Calculated properties

| crystal | symmetry | case | method | remark | result | measured |
|---|---|---|---|---|---|---|
| tetragonal BaPbO2S | No. 123 | at 3 GPa | RPBE | doubtful | density of states N(E) averaged over approximately E_F ± 0.2 eV 0.247 states/eV per atom | - |
| rhombohedral BaSrNI | No. 160 | - | DFT-PBE | without LO-TO splitting | maximum zone-center phonon frequency (no LO-TO splitting) 332 cm^-1 | - |
| alpha-strontium disilicide | - | +2.25% biaxial strain in the (001) plane | DFT-PBE | - | wavenumber of the lowest-lying optical phonon at the Brillouin zone centre (negative if imaginary) 59.96 cm^-1 | - |
| α-copper indium selenide | - | +0.8% biaxial strain in the (100) plane | DFT (LDA) | - | volume per atom 24.1 A^3/atom | unstrained CuInSe2 (I-42d): volume 24.30 Å³/atom (293 K, diffraction) |
| rhombohedral zinc bismuth bromide Zn2BiBr | No. 160 | - | PBE+D3(BJ) | - | density of states N(E) averaged over approximately E_F ± 0.2 eV 0.162 states/eV per atom; Fermi velocity averaged over the Fermi surface 3.943 10⁵ m/s | - |
| trigonal Tl4V2O7 (thallium pyrovanadate) | No. 164 | +1% uniaxial strain along [1-100] | DFT-PBE | - | directionally averaged hole effective mass (harmonic mean) 0.711 m₀; strain energy per atom 0.081 meV per atom; longitudinal stress in uniaxial tension (+) or compression (−) 0.142 GPa | - |
| Y3ScO6 | R3 | - | MACE-MPA-0 (machine-learned potential) | - | ΔH_f -3.60 eV/atom | - |
| monoclinic titanium molybdenum tin sulfide TiMo2SnS8 | No. 12 | - | DFT-PBEsol | - | density of states N(E) averaged over approximately E_F ± 0.4 eV 0.466 states/eV per atom | - |
| NbBi2O6 | Pbca | - | r2SCAN+D3(BJ)-ATM+SOC | - | density of states N(E) averaged over approximately E_F ± 0.4 eV 0.421 states/eV per atom | - |
| W2S3Se | - | sheet, +1% biaxial strain in its plane | DFT (LDA) | doubtful | electron affinity (EA) 4.12 eV | - |
| Sb6AlP4As3 | R3m | - | LAK | - | density of states N(E) averaged over approximately E_F ± 0.4 eV 0.149 states/eV per atom | - |
| monoclinic lithium palladium oxide Li2PdO2 | No. 15 | - | DFT-PBE | - | volume per atom 10.9 A^3/atom | Li2PdO2 (Immm): volume 10.41 Å³/atom (diffraction) |